Task: estimate the r2SCAN result for magnesium indium telluride (MgIn2Te4) (space group I-42m, tetragonal).
Answer: high-frequency dielectric constant 7.73

Q: What does r2SCAN give for Li2PdBi (space group F-43m)?
A: The minimum plasma energy over polarizations is 5.87 eV, the fraction of incident solar radiation absorbed by a flat surface is 40 %, the LSPR quality factor −ε′/ε″ (λ = 633 nm) is 0.65, the reflectance at 633 nm is 38 % and the visible light transmission (VLT) at 10 nm film thickness is 78 %.

Experimentally, Cs2ZrCl6 (Fm-3m) has an optical gap of 4.77 eV (nanostructure, UV-visible absorption onset).
Task: estimate the HSE06 result for cesium zirconium chloride (Cs2ZrCl6) (space group Fm-3m, cubic).
Answer: calculated bandgap 4.95 eV

Q: What does r2SCAN with spin-orbit coupling give for SrSn2As2 (space group P-3m1)?
A: The signed inversion gap at the r2SCAN level (positive if normal, negative if inverted) is 0.18 eV.

Q: What does r2SCAN give for SrGa2Br6 (space group Pnma, orthorhombic) (window: 120 400)?
A: The dominant Raman peak position (120–400 cm⁻¹ window) is 167 cm^-1, the differential Raman cross-section per unit volume of the most intense peak between 120 and 400 cm⁻¹ is 474.5 10⁻⁹ per cm and steradian, the combined scattering efficiency of all Raman peaks from 120 to 400 cm⁻¹ (longitudinal optical phonons omitted) is 626.5 10⁻⁹ per cm and steradian, the peak area of the strongest Raman mode in the 120–400 cm⁻¹ region normalized to the area of the entire spectrum is 44 % and the highest zone-centre vibrational wavenumber excluding the longitudinal-optical (LO) shift is 319 cm^-1.

Q: What does self-consistent phonons (a learned potential corrected by r2SCAN, on DFT's structure as the potential relaxed it when warm) give for SrAlGeH (space group P3m1, trigonal) (temperature: 300)?
A: The static frequency of the softest supercell mode at 300 K from SCPH with an r2SCAN-corrected MLIP is 47 cm^-1, the static-limit frequency of the lowest-lying mode that doubles the unit cell, from SCPH at 300 K with a machine-learned potential corrected to the r2SCAN level is 79 cm^-1, the lowest static optical phonon frequency at Γ (SCPH, r²SCAN-corrected potential, 300 K) is 119 cm^-1, the lowest optical phonon frequency at q = 0 in the static limit, if the mode is polar, at 300 K from SCPH with a machine-learned potential corrected to r2SCAN is 119 cm^-1, the anharmonicity score σ^A at 300 K from SCPH using an r2SCAN-corrected MLIP is 0.31 and the vibrational free energy at 300 K from SCPH with an r2SCAN-corrected potential is 31.4 meV atom⁻¹.

Task: estimate the HSE06 result for LiSr3TaO6 (space group R-3c).
Answer: high-frequency dielectric constant 3.51, lowest Γ-point optical vibrational wavenumber 66 cm^-1 and highest optical phonon frequency for q → 0 including the nonanalytic term 761 cm^-1

Q: What does r2SCAN+rVV10 give for AgFeSe2 (space group Pmc2_1, orthorhombic)?
A: The density is 5.66 g/cc and the cohesive energy (E_coh) is 3.65 eV per atom.

Q: What does the Hubbard-I limit (on PBEsol, with multiplets scaled to measurement) give for CeCo6Ni6B6 (space group R-3m, rhombohedral)?
A: The valency of the f-element ion within the Hubbard-I approximation is 3 and the valence-band-to-f charge-transfer energy in the Hubbard-I approximation is 4.5 eV.

Q: What does r2SCAN give for CuMo3Te4 (space group P-1, triclinic)?
A: The net spin moment is 0.00 Bohr magnetons per atom.

Task: estimate the r2SCAN with independent particles and HSE06's gap, at long wavelengths result for TlLaSe4 (space group P4/n) (gap: HSE06, wavelength: 589, thickness: 500).
Answer: n(0) (IPA) 2.83 and Δn(ω→0) in the IPA 0.359

Q: What does HSE06 give for iron dioxide (FeO2) (space group Ima2, orthorhombic)?
A: The calculated direct gap E_g^dir is 1.77 eV.

Task: estimate the r2SCAN result for NiGeS (space group Pca21).
Answer: calculated direct gap E_g^dir 0.30 eV

In experiments on HfGeTe (P4/nmm), the volume is 21.22 Å³/atom (diffraction).
Task: estimate the r2SCAN+rVV10 result for HfGeTe (space group P4/nmm).
Answer: average volume per atom 21.2 Å^3/atom

Task: estimate the r2SCAN result for Na2Zn3SiAs4 (space group Pm, monoclinic).
Answer: net spin moment 0.00 Bohr magnetons per atom

Task: estimate the r2SCAN result for Pb3Te2Se (space group P-3m1, trigonal).
Answer: high-frequency dielectric constant 21.54

Q: What does r2SCAN+rVV10 give for aluminum vanadate (AlVO4) (space group Pc, monoclinic) (spin-paired calculation)?
A: The formation energy from the elements is -2.83 eV per atom.

Q: What does r2SCAN give for Nb2BeGe2 (space group P4/mbm, tetragonal)?
A: The net spin moment is 0.00 Bohr magnetons per atom.

Q: What does r2SCAN+U give for ZnNi2MnO6 (space group R3, rhombohedral)?
A: The average volume per atom is 9.4 Å^3/atom.

Q: What does r2SCAN give for Ba4Pd3Si5 (space group Pmm2, orthorhombic)?
A: The degree of current spin polarization (negative when minority-spin dominated) is 3 %, the ħω_p (minimum over directions) is 1.84 eV, the maximum directional plasma frequency ω_p,max is 2.51 eV, the product of bulk resistivity and electron mean free path is 29.3 10⁻¹⁶ Ω m², the best-axis ρλ product is 21.3 10⁻¹⁶ Ω m² and the (ρλ)_max (worst axis) is 46.0 10⁻¹⁶ Ω m².

Q: What does r2SCAN, from the Fermi surface give for NaReO3 (space group Pm-3m, cubic)?
A: The mean free-carrier plasma frequency ω_pl is 5.47 eV.

Q: What does r2SCAN give for LiTaMoO6 (space group Pbcn, orthorhombic)?
A: The net spin moment is 0.00 Bohr magnetons per atom.

Task: estimate the r2SCAN result for ScTiIr5P2 (space group P4/mmm).
Answer: fraction of incident solar radiation absorbed by a flat surface 44 %, LSPR quality factor −ε′/ε″ (λ = 450 nm) 0.00, reflectance at 450 nm 60 % and reflectance contrast between polarisations at 450 nm 1 points

Q: What does r2SCAN, of the electrons alone, at long wavelengths give for Na2SrSnSe4 (space group Fmm2, orthorhombic)?
A: The birefringence δ is 0.015 and the optical refractive index is 2.360.

Q: What does r2SCAN give for RbLu2F7 (space group Cmmm, orthorhombic)?
A: The average volume per atom is 16.4 Å^3/atom.

Q: What does r2SCAN give for Ba2Cu3P4 (space group Ibam, orthorhombic)?
A: The average volume per atom is 19.9 Å^3/atom.

Q: What does r2SCAN give for BaPtSn3 (space group Pm-3m, cubic)?
A: The net spin moment is 0.00 Bohr magnetons per atom.

Task: estimate the r2SCAN result for LiZrPd2 (space group P4/mmm).
Answer: spectral bandwidth of optical hyperbolicity 0.00 eV, chroma 4, CIELAB L* 76, color coordinate a* 2, b* 3 and minimum plasma energy over polarizations 4.30 eV

Task: estimate the r2SCAN+rVV10 result for CaMn2P2 (space group P-3m1).
Answer: formation energy from the elements -0.98 eV per atom

Task: estimate the r2SCAN result for Mg2InB2 (space group P6_3/mmc, hexagonal).
Answer: net spin moment 0.00 Bohr magnetons per atom

As measured, TiTe (P63/mmc) has a volume of 20.34 Å³/atom (diffraction).
Q: What does r2SCAN+rVV10 give for NiAs-type titanium monotelluride (spin-paired calculation)?
A: The average volume per atom is 21.0 Å^3/atom.

Task: estimate the LDA result for lithium tetraiodoaluminate (LiAlI4) (space group I-4, tetragonal).
Answer: net spin moment 0.00 Bohr magnetons per atom